At the PET-OMAD-S+D3(BJ) (machine-learned potential) level, ScAlN2 [R-3m] shows a volume of 9.5 Å³/atom.
According to GGA-PBE, Co6Ga6Tb [No. 71] has a volume of 13.7 Å³/atom.
At the GGA-PBE level, tau-boride Ti$_{3}$Ni$_{20}$B$_{6}$ shows a volume of 10.0 Å³/atom.
At the PET-MAD-S 1.6 (machine-learned potential) level, SnGeSi$_{2}$O$_{8}$ [P1] shows a volume of 15.2 Å³/atom.
At the SevenNet-l3i5 (machine-learned potential) level, CoNi$_{3}$Si$_{4}$ [Pmc2$_{1}$] (under biaxial strain of +0.8% in the (001) plane) shows a volume of 12.2 Å³/atom.
According to GGA-PBE, InGaAsP [Pmm2] has a volume of 25.0 Å³/atom.
At the GGA-PBE level, SrAg$_{2}$ [Imma] (under biaxial strain of +3% in the (001) plane) shows a volume of 27.2 Å³/atom. In experiments on unstrained SrAg2 (Imma), the volume is 25.57 Å³/atom (diffraction).
At the SevenNet-0 (machine-learned potential) level, Ga$_{3}$AlPAs$_{3}$ [Pm] shows a volume of 22.9 Å³/atom.
According to DFT-LDA, W5MoN6 [P-6m2] has a volume of 9.9 Å³/atom.
According to GGA-PBE, SnPbGe$_{2}$ [Pmm2] (+1.6% uniaxial deformation along [001]) has a volume of 31.7 Å³/atom.
At the GGA-PBE level, YInN2 [P4/mmm] (-1% biaxial strain in the (001) plane) shows a volume of 13.8 Å³/atom.
At the r²SCAN level, CrSi$_{2}$ [I4/mmm] shows a volume of 11.6 Å³/atom. In experiments on CrSi2 (P6422), the volume is 12.02 Å³/atom (diffraction).
According to SevenNet-0 (machine-learned potential), TiSi3C4 [P3m1] has a volume of 11.1 Å³/atom.
At the PET-OMAD-S (machine-learned potential) level, zincblende SiGe shows a volume of 21.2 Å³/atom.
At the GGA-PBEsol level, CoNiGeSi [Pmmm] (at 3 GPa) shows a volume of 11.3 Å³/atom.
At the DFT-LDA level, Au$_{4}$Cu$_{5}$Sn$_{3}$ [P3m1] shows a volume of 15.9 Å³/atom.
At the GGA-PBE level, TiMn$_{5}$Sn$_{2}$ [Amm2] (under biaxial strain of +1.5% in the (100) plane) (remark: doubtful) shows a volume of 14.9 Å³/atom.
According to vdW-DF-cx, K$_{3}$TaO$_{8}$ [I$\bar{4}$2m] has a volume of 15.2 Å³/atom.
At the revTPSS level, rutile SnO$_{2}$ (under biaxial strain of +1.6% in the (001) plane) shows a volume of 12.6 Å³/atom. Experiment gives unstrained SnO2 (P42/mnm) a volume of 11.92 Å³/atom (diffraction).
According to r²SCAN, InGa [Pm-3m] has a volume of 22.5 Å³/atom.
According to GFN1-xTB (tight binding), SnGeSi [Imm2] (+1% uniaxial strain along [100]) has a volume of 26.0 Å³/atom.
According to CHGNet 0.3.0 (machine-learned potential), elpasolite Cs$_{2}$AgBiCl$_{6}$ (under biaxial strain of -3.6% in the (111) plane) has a volume of 32.1 Å³/atom. When unstrained Cs2AgBiCl6 (Fm-3m) is measured, the volume is 31.43 Å³/atom (293 K, diffraction).
According to PET-OMat-S (machine-learned potential), TiTaNbCo$_{9}$ [P4mm] (under biaxial strain of -1% in the (001) plane) has a volume of 11.7 Å³/atom.
At the GGA-PBE level, Cd2AsCl [R3m] (+2.4% biaxial strain in the (0001) plane) shows a volume of 32.1 Å³/atom.